compound; symmetry; system; functional; theoretical direct gap Eg,dir [eV]; measured
PS2; C2/m, No. 12; -; HSEsol; 2.050; -
Ta2O5; Pmmn, No. 59; -2% equibiaxial strain in (001); DFT-r2SCAN; 3.847; unstrained Ta2O5 (Amm2): band gap = 4.0 eV (powder, diffuse reflectance)
ordered SnSe0.5S1.5; R-3m, No. 166; +1.2% equibiaxial strain in (0001); DFT (LDA); 0.595; -
Ga2O3; R-3, No. 148; -; r²SCAN+D3(BJ); 3.743; Ga2O3 (β, C2/m): smallest direct gap = 4.9 eV (ARPES)